* Mg6PAs3 [R-3m]: DFT-LDA mh* (harmonic average over directions) 0.473 m₀
* sudovikovite (platinum diselenide): DFT (r2SCAN) DOS within ~0.2 eV of EF 0.130 states/eV per atom
* SnSi3O8 [R3m]: SevenNet-0 (machine-learned potential) heat of formation -2.38 eV atom⁻¹
* rh-indium(III) oxide, external pressure of 2 GPa: PBE0@PBE calculated lowest direct band-gap energy E_dir 3.417 eV [expt.: In2O3 (Ia-3) at ambient pressure: band gap 2.7 eV]
* Sn3Ge3N8 [Pm], -1.5% biaxial strain in the (001) plane: DFT (PBEsol) strain energy Es 3.822 meV per atom, mean in-plane stress σ∥ (positive = tensile) -2.793 GPa
* sodium zinc antimonide (Na6ZnSb2) [C2/m]: optB88-vdW calculated band-gap energy 0.00 eV
* aluminum zirconium carbide (Al4ZrC4) [P-3m1], ε = +2% along [1-100], all other strain components zero: DFT (r2SCAN) DOS within ~0.4 eV of EF 0.104 states/eV per atom, strain energy Es 5.210 meV per atom, longitudinal stress in uniaxial tension (+) or compression (−) 7.044 GPa
* BaSrHfTiO6 [Pmmm]: SevenNet-0 (machine-learned potential) frequency of the lowest Γ-point optical mode (negative values denote imaginary frequencies) -273.1 1/cm
* BaCaHfZrO6 [F-43m], on the lattice of SrCaHfZrO6: DFT (PBEsol) CBM effective mass 0.48 m₀
* hexagonal rhenium diboride [P63/mmc], +1% uniaxial strain parallel to [1-100]: PET-OMat-S (machine-learned potential) frequency of the lowest Γ-point optical mode (negative values denote imaginary frequencies) 149.1 1/cm
* Ga4PAs2Sb [Pm], -3.6% (001) biaxial strain: DFT (PBE) maximum distance from As to its first-shell neighbors 2.508 Å, perpendicular strain ε⊥ along the (001) normal 2.187 %
* rutile TiO2 [P42/mnm]: DFT-LDA calculated band-gap energy 1.81 eV [expt.: band gap 3.0 eV (rutile, bulk)]
* HfSi3O8 [C2], +1.6% uniaxial strain along [001]: DFT (PBE) strain energy Es 0.318 meV per atom, longitudinal stress in uniaxial tension (+) or compression (−) 0.584 GPa
* Ga3P2As [P3m1]: GW (G₀W₀@PBE) calculated band-gap energy 1.80 eV
* NaLiSe2 [P63/mmc]: PBE+D4 mh* (harmonic average over directions) 0.652 m₀
* WMoS2Se2 [P-6m2], +1% biaxial strain in the (0001) plane: PBE+D3(BJ) frequency of the lowest Γ-point optical mode (negative values denote imaginary frequencies) 31.19 1/cm
* cesium chromium vanadium oxide (Cs2Cr2V2O9) [P1]: PBE+U volume per atom 20.9 A^3/atom
* lead strontium iridium oxide (PbSrIr2O6) [P-6m2]: DFT (r2SCAN) volume per atom 13.7 A^3/atom
* Ca2CuO2Cl2 (calcium copper oxychloride) [I4/mmm]: DFT (PBEsol) lattice parameter a 3.842 Å, unit-cell parameter c 14.86 Å, density 3.735 g/cm^3, mean nearest-neighbour distance 2.310 Å [expt.: a = 3.868, c = 15.032 Å (single crystal, 293 K, single-crystal X-ray diffraction)]
* gold cadmium tin sulfide (Au2CdSnS4) [I-42m]: DFT (r2SCAN) density 6.476 g/cm^3, mean nearest-neighbour distance 2.474 Å, lattice parameter a 5.792 Å, unit-cell parameter c 11.51 Å, Au-site bond length averaged over the 4 nearest neighbours 2.500 Å
* cristobalite-type boron phosphate: PET-OMAD-S (machine-learned potential) GH 59.75 GPa, aggregate Young's modulus Y (VRH) 131.9 GPa, C11 143.8 GPa, C12 -38.52 GPa, C13 41.99 GPa, C33 153.8 GPa
* Ni2PCl [P3m1]: DFT (PBEsol) DOS within ~0.2 eV of EF 0.923 states/eV per atom, spin polarization P close to the Fermi level -44.21 %, maximum spin magnetic moment on a single atom 0.403 μ_B
* HfGeO4 (hafnium germanate) [Pnc2]: LAK (remark: doubtful: it includes the strain energy of another functional's geometry) heat of formation -2.85 eV atom⁻¹
* α-tin monosulfide [Pnma], +1% uniaxial strain parallel to [001]: rev-vdW-DF2 maximum distance from S to its first-shell neighbors 2.689 Å, average lateral strain -0.314 %
* stannite-type copper manganese tin sulfide, +1.5% (001) biaxial strain: DFT (PBEsol) total magnetic moment per atom 0.60 μB per atom [expt.: unstrained Cu2MnSnS4 (I-42m): saturation moment per atom 0.5875 μB (in a saturating field, 1.4 K, vibrating-sample magnetometry)]
* lead zinc selenide (PbZnSe2) [P-6m2]: DFT (PBE) (remark: doubtful: it includes the strain energy of another functional's geometry) heat of formation -0.42 eV atom⁻¹
* KMgHBr2 [Pmmm]: DFT (PBEsol) (remark: without LO-TO splitting) highest Γ-point phonon frequency 1340 1/cm
* Bi3AsSe6, free-standing 2D crystal: DFT (PBE) (remark: doubtful) CBM depth below vacuum 5.14 eV
* GaAl2N2P [P21], +1% uniaxial strain along [100]: PBEsol+D3 (remark: doubtful) mh* (harmonic average over directions) 0.465 m₀
* SnGeSi2O8 [P1], +0.75% uniaxial strain along [001]: DFT (r2SCAN) (remark: doubtful) mh* (harmonic average over directions) 5.957 m₀
* Ga4PAs3 [Pmm2]: PET-OMat-S (machine-learned potential) volume per atom 23.0 A^3/atom
* nickel platinum fluoride (NiPtF6) [R-3]: DFT (PBE) GH 28.77 GPa, aggregate Young's modulus Y (VRH) 69.89 GPa, C11 68.55 GPa, C12 6.95 GPa, C13 37.90 GPa, C33 92.27 GPa